Computed values

CeScSi (space group I4/mmm, no. 139) was studied in DFT (LDA), where its mean density of states in a window of roughly ±0.2 eV centred on E$_{F}$ equals 3.067 states/eV per atom, its DOS spin polarization near E$_{F}$ equals 41.72 % and its maximum spin magnetic moment on a single atom equals 0.530 Bohr magnetons. Experiment gives CeScSi (P-1) an ordered moment of 1.51 μB (for Ce, 1.5 K, neutron powder diffraction). C14H22CuN4 (space group P-1) was studied in r²SCAN+D3(BJ) (remark: doubtful), where its hole conductivity effective mass (directional harmonic mean) equals 7.317 mₑ. Mg$_{3}$Cu$_{4}$Al (space group I4/mmm, no. 139) was studied in PBEsol+D3(BJ) (remark: doubtful: it includes the strain energy of another functional's geometry), where its formation energy equals -0.1 eV atom⁻¹. Nb2Rh2TlSb (space group I-42d) was studied in hybrid DFT (HSE06), where its mass per unit volume equals 10.23 g/cm3, its mean nearest-neighbor separation equals 2.632 Å, its lattice parameter a equals 6.153 Å, its unit-cell parameter c equals 12.30 Å and its average Tl-site bond length (10 nearest neighbors) equals 2.930 Å. Within DFT (r2SCAN), SrCu$_{2}$O$_{2}$ (space group I4$_{1}$/amd, no. 141) is found to have a calculated direct band gap of 2.136 eV. Measurements on it find a band gap of 3.2 eV (p-type). Within TM, Fe$_{3}$GeO$_{4}$ (space group I$\bar{4}$2m, no. 121) (remark: not the ground state) is found to have a net magnetic moment μ of 1.5 μ_B/atom. MnNi$_{5}$Pd$_{2}$ (space group I4/mmm, no. 139) was studied in DFT (PBEsol), where its mass per unit volume equals 9.944 g/cm3, its mean nearest-neighbor separation equals 2.490 Å, its lattice parameter a equals 3.643 Å, its unit-cell parameter c equals 14.13 Å and its average Pd-site bond length (12 nearest neighbors) equals 2.602 Å. Within rev-vdW-DF2, WMoSeTe$_{3}$ (space group P$\bar{6}$m2, no. 187) is found to have a formation energy of -0.3 eV atom⁻¹. Within GAM, Ti$_{2}$Nb$_{4}$Ni$_{9}$ (space group P$\bar{1}$, no. 2) (remark: doubtful: it includes the strain energy of another functional's geometry) is found to have an energy per atom referenced to the Cm atomic arrangement of -0.200 meV atom⁻¹. La3AuN3 (space group P4/mmm) was studied in vdW-DF2, where its average volume per atom equals 20 Å³ per atom. ZrNiAuSi$_{2}$ (space group I$\bar{4}$m2, no. 119) was studied in DFT (PBEsol), where its average volume per atom equals 15 Å³ per atom. Within DFT (PBEsol), Ti$_{2}$MnPd$_{2}$CoAl$_{2}$ (space group P$\bar{4}$m2, no. 115) is found to have a mean density of states in a window of roughly ±0.2 eV centred on E$_{F}$ of 0.615 states/eV per atom and a DOS spin polarization near E$_{F}$ of -9.00 %.